compound  symmetry  case  method  remark  result  lab value
trigonal GaIn2La3  P-3m1  (10-10) face, t_film = 18.8 Å  r2SCAN  -  nearest-neighbor distance averaged over all atoms 3.253 Å; film thickness (nucleus to nucleus) 17.16 Å; minimum nearest-neighbour distance 3.155 Å  -
SrMgZn  P4/nmm  (101) surface, 7.9 Å film  LDA  -  density of electronic states g(E) within roughly 0.2 eV on either side of the Fermi level 0.778 states/eV per atom  -
tetragonal CoGe2O7Sr2  P-421m  -  PBEsol  -  maximum spin magnetic moment on a single atom 2.403 Bohr magnetons  ordered moment 2.81 μB (for Co, 2.5 K, neutron powder diffraction)
tetragonal BaGa3Mg  I-4m2  (100) face, t_film = 9.0 Å  HISS  -  density of electronic states g(E) within roughly 0.2 eV on either side of the Fermi level 0.375 states/eV per atom  -
Sc4C2F  R-3m  -  HSE06  -  density of electronic states g(E) within roughly 0.2 eV on either side of the Fermi level 0.436 states/eV per atom  -
monoclinic As3HfLaZn  P21/m  neutral Zn_i center, supercell of 24 atoms  HSE12s  -  density of electronic states g(E) within roughly 0.4 eV on either side of the Fermi level 0.187 states/eV per atom  -
triclinic BaF12Rh2  P-1  -  rVV10  -  net magnetization 0.27 μ_B/atom  -
Zr6PdTe2  P-62m  (10-10) surface, 20.0 Å film  PBEsol  -  computed band-gap energy 0.00 eV  -
cubic CrMg6S8  Fm-3m  neutral O_i center, 30-site supercell, all Δμ = 0 relative to the elemental phases  OFR2  doubtful: it includes the strain energy of another functional's geometry  formation enthalpy -1.12 eV  -
Ti4Ir3  R-3  -  PET-OMat-S (machine-learned potential)  -  E_f -0.79 eV/atom  -
tetragonal CuMgSe4Zn2  I-42m  -  r2SCAN  -  E_f -0.77 eV/atom  -
tetragonal Mn5MoV4  P4/mmm  (110) face, t_film = 8.1 Å  r²SCAN+rVV10  -  work function 4.88 eV  -